Calculated properties

crystal & space group & expt. & theory & remark & formation enthalpy [eV per atom] \\
\hline
Mn$_5$Co$_6$Si & No. 71 & - & r²SCAN & - & -0.3 \\
Ag$_2$Cu$_7$ & No. 139 & - & MACE-MPA-0 (machine-learned potential) & - & 0.0 \\
IrPd3As8 & R-3 & - & HSE & doubtful: it includes the strain energy of another functional's geometry & -0.5 \\
Fe3Co2Ga & C2/m & - & HSE & - & -0.2 \\
TaPt$_2$ & No. 139 & - & HSE & doubtful: it includes the strain energy of another functional's geometry & -0.9 \\
Ti$_4$NbMoSi$_2$ & No. 6 & - & GGA-PBEsol & - & -0.5 \\
CrAg$_3$Se$_4$ & No. 215 & - & BEEF-vdW & - & -0.1 \\
Hf$_2$MoPd & No. 123 & - & MS1 & doubtful: it includes the strain energy of another functional's geometry & -0.5 \\
CsVAs$_2$S$_7$ & No. 5 & - & PET-OMat-S (machine-learned potential) & - & -0.4 \\
C40 TiSi2 & P6222 & TiSi2 (Fddd): formation enthalpy -170.9 kJ/mol (powder, high-temperature calorimetry) & GGA-PBEsol & - & -0.7 \\
Ca$_6$Sn$_2$O & No. 225 & - & SevenNet-l3i5+D3(BJ) (machine-learned potential) & - & -1.2 \\
YPt2Ge & P63/mmc & - & PET-OMat-S (machine-learned potential) & - & -1.0 \\
vanadium tetraphosphide (VP$_4$) & No. 15 & - & PET-OMAD-S (machine-learned potential) & - & -0.4 \\
YSc$_2$N$_3$ & No. 129 & - & vdW-DF-cx & doubtful: it includes the strain energy of another functional's geometry & -2.0 \\
Pd2AuCu3 & P4/mmm & - & GGA-PBEsol & - & -0.1 \\
V$_2$Te$_3$ & No. 12 & - & rVV10 & - & -0.2 \\
SrAu$_3$Si$_2$ & No. 12 & - & HSE & doubtful: it includes the strain energy of another functional's geometry & -0.4 \\
SrCa2V2O8 & C2/m & - & LDA & doubtful: it includes the strain energy of another functional's geometry & -3.3 \\
Cu2VSe4 & P-42m & - & HSE06+D3(BJ) & doubtful: it includes the strain energy of another functional's geometry & -0.3 \\
SrCa4Bi2O2 & Pmm2 & - & SevenNet-0 (machine-learned potential) & - & -1.8 \\
CoCu$_2$Al & No. 160 & - & HSE & doubtful: it includes the strain energy of another functional's geometry & 0.0 \\
YPd$_3$Au$_4$ & No. 71 & - & PET-OMAD-S (machine-learned potential) & - & -0.5 \\
V4Pt5Au & P4/mmm & - & GGA-PBEsol & - & -0.5 \\
Pd$_2$NiAu & No. 123 & - & MACE-MPA-0 (machine-learned potential) & - & 0.0 \\
Ca$_2$Pd$_3$Pt$_3$Al$_4$ & No. 65 & - & vdW-DF2 & - & -1.0 \\
Ca$_2$Pd$_2$Ag & No. 71 & - & GGA-PBEsol & - & -0.6 \\
Zr$_8$N$_3$O$_2$ & No. 12 & - & MS-B86bl & doubtful: it includes the strain energy of another functional's geometry & -1.6 \\
CaSc$_2$Zn$_9$ & No. 12 & - & MACE-MPA-0 (machine-learned potential) & - & -0.3 \\
ordered Mg$_{0.25}$Zn$_{0.5}$Cd$_{0.25}$S$_{0.25}$Se$_{0.25}$Te$_{0.5}$ & P1 & - & vdW-DF2 & doubtful: it includes the strain energy of another functional's geometry & -0.8 \\
Co2Si & Pnma & formation enthalpy -0.399 eV/atom (298 K) & r²SCAN & doubtful & -0.3 \\
CoPd$_4$Ni$_3$ & No. 156 & - & r²SCAN & - & 0.1 \\
Mo$_6$Ag & No. 69 & - & HSE & doubtful: it includes the strain energy of another functional's geometry & 0.2 \\